With PET-OMAD-S+D3(BJ) (machine-learned potential), we obtain for monoclinic indium(II) selenide (space group #12) (remark: doubtful: it relaxed to a cell whose proportions differ from the given one's by over 8%) a volume of 23.8 Å³ per atom.
Calculations on orthorhombic ordered Ta0.5Nb0.5As0.5P0.5 (space group #44) ((001) in-plane biaxial strain of -2%) with GGA-PBE yield a volume of 16.5 Å³ per atom.
Calculations on t-lanthanum orthoniobate ((001) in-plane biaxial strain of +0.5%) with PET-MAD-S 1.6+D3(BJ) (machine-learned potential) yield a volume of 14.0 Å³ per atom. In experiments on unstrained LaNbO4 (C2/c), the volume is 13.95 Å³/atom (diffraction).
Calculations on monoclinic CaMgCd2Cl8 (space group #10) ([010]–[100] shear strain: +3.38%) with HSE06@PBE yield a calculated band gap of 5.12 eV.
With DFT-LDA, we obtain for monoclinic ordered Cd0.75Zn0.25Se (space group #6) a hole mass (harmonic mean over directions) of 0.158 m_e, a shear modulus (Hill average) of 18.65 GPa, a Young's modulus (Hill average) of 50.61 GPa, a Poisson's ratio (Hill average) of 0.357 and a longitudinal speed of sound in a polycrystal of 3.820 km/s.
Calculations on cubic ScSi3 (space group #221) (constrained to the ScGa3 lattice) with GGA-PBE yield a mean distance to the nearest neighbour of 2.918 Å and a mean distance from the Si site to its 12 nearest neighbours of 2.918 Å.
Calculations on trigonal CoNiTe2 (space group #164) ([0001] axis strained uniaxially by +2%) with SevenNet-l3i5 (machine-learned potential) (remark: without LO-TO splitting) yield a highest zone-center phonon of 177 cm⁻¹.
With GW (G0W0 from PBE), we obtain for Al2PAs (space group P3m1) (-2.4% uniaxial strain along [0001]) a calculated smallest direct gap of 2.595 eV.
Calculations on monoclinic W3Ge2Si4 (space group #8) with DFT-LDA yield a volume of 13.6 Å³ per atom.
With PBE+D3(BJ), we obtain for 1T-niobium(IV) telluride (space group #164) ((0001) in-plane biaxial strain of -1.5%) a lowest optical phonon at the zone centre (negative if imaginary) of 112.1 cm⁻¹.
With GGA-PBEsol, we obtain for orthorhombic Mn3SeTe2 (space group #44) (constrained to the Zn3SeTe2 lattice) a calculated band gap of 0.00 eV.
With rSCAN, we obtain for a sheet of HfPtS4 (biaxially strained in plane by +0.5%) an electron affinity of 5.38 eV.
Calculations on triclinic ordered Sb2Se0.5Te2.5 (space group #1) with PET-OMat-S+D3(BJ) (machine-learned potential) yield a formation energy of -0.15 eV per atom.
With GGA-PBEsol, we obtain for monoclinic RuCoSi2 (space group #4) ([010]–[100] shear strain: +2.4%) a magnetic moment of 0.17 μB per atom.
With GGA-PBEsol, we obtain for tetragonal ordered Ba0.5Sr0.5HfO3 (space group #123) ((110) in-plane biaxial strain of +0.8%) an energy relative to the unstrained cell of 0.365 meV/atom and a mean in-plane stress, positive in tension of 2.645 GPa.
With DFT-LDA, we obtain for monoclinic ZrSnSe4 (space group #10) ((100) in-plane biaxial strain of -1.5%) (remark: doubtful: the k-mesh, or the interpolation on it, may be too coarse) a density of states within about 0.2 eV of the Fermi level of 0.265 states/eV per atom.